Simulation summary

compound & space group & system & functional & remark & result & lab value \\
\hline
Sc2AsS & R-3m & - & r2SCAN & - & mean atomic volume 19.1 Å³/atom & - \\
DyNi3Al9 & R32 & - & r2SCAN & - & mean atomic volume 15.8 Å³/atom & - \\
Y2WO6 & P321 & gap: HSE06, wavelength: 193, period: 100, width: 30, height: 150 & r2SCAN with the gap of HSE06, with independent particles & - & real part of the film's complex refractive index at 193 nm 2.14; thin-film extinction coefficient (k) at λ = 193 nm 1.40 & - \\
rhombohedral KDyS$_2$ & No. 166 & - & r2SCAN & 4f levels left out & calculated E$_{gap}$ 2.72 eV & - \\
orthorhombic RbLuZnF$_6$ & No. 62 & - & PBE0 & without LO-TO splitting & maximum zone-center phonon frequency (no LO-TO splitting) 509 cm^-1 & - \\
trigonal LiGa$_3$SnP$_4$ & No. 156 & temperature: 300 & Boltzmann equation in PET-MAD, on a structure that the potential relaxed and DFT didn't & - & mean phonon thermal conductivity κ$_{ph}$ at room temperature from the Peierls-Boltzmann equation with a learned interatomic potential 12.97 W/mK; highest principal lattice thermal conductivity at room temperature from the Peierls–Boltzmann equation with a machine-learned force field 17.97 W/mK; min. principal κ$_L$ (300 K, BTE, MLIP) 2.96 W/mK; κ$_{ph}$ anisotropy ratio (max/min, 300 K, MLFF + BTE) 6.06; mean lattice contribution to the thermal conductivity at room temperature with all elements monoisotopic (Boltzmann equation, machine-learnt potential) 13.75 W/mK; avg. phonon linewidth/frequency (300 K, BTE, ML potential) 2.06 % & - \\
cubic LiBaN & No. 198 & - & r2SCAN+rVV10 & - & calculated lowest direct bandgap 2.60 eV & - \\
wurtzite beryllium selenide & - & - & r2SCAN & - & K$_0$ 79 GPa & BeSe (zinc blende (B3), F-43m): bulk modulus = 92.2 GPa (powder, 300 K) \\
orthorhombic AgMg$_2$ScSe$_4$ & No. 65 & - & HSE06 & - & calculated lowest direct bandgap 2.43 eV; calculated SOC-corrected band gap 1.86 eV & - \\
indium beta-alumina (InAl$_{11}$O$_{17}$) & - & (0001)-oriented surface & r2SCAN & may be polar & surface energy σ 1.40 J m⁻² & - \\
orthorhombic Cs$_2$Hg$_2$ZnSnSb$_4$ & No. 31 & - & Boltzmann equation in r2SCAN & without scattering by electrons; metallic, and in good metals electrons carry most of the heat; the lattice part leaves out scattering by electrons, so may be too high & ratio of maximum to minimum directional lattice thermal conductivity at room temperature from the Boltzmann transport equation with the r2SCAN functional 1.59; lattice thermal conductivity along the least conductive direction at room temperature (BTE, r2SCAN) 0.45 W/mK; κ$_l$,avg at room temperature (r²SCAN) 0.54 W/mK & - \\
orthorhombic CuBe$_3$BS$_5$ & No. 20 & temperature: 300 & r2SCAN & - & lattice thermal conductivity along the c axis at room temperature (BTE, r2SCAN) 20.76 W/mK & - \\
cubic LuZrPd$_6$ & No. 225 & - & r2SCAN & - & mean atomic volume 16.2 Å³/atom & - \\
tetragonal Ba$_2$ErTaO$_6$ & No. 87 & - & HSE06 & 4f levels left out & calculated lowest direct bandgap 5.07 eV; calculated SOC-corrected band gap 4.96 eV & - \\
monoclinic holmium nickelate & - & - & r2SCAN+U & - & theoretical density 8.63 g/cm³ & - \\
monoclinic trititanium pentoxide & No. 9 & - & r2SCAN+U & without LO-TO splitting & maximum zone-center phonon frequency (no LO-TO splitting) 715 cm^-1 & - \\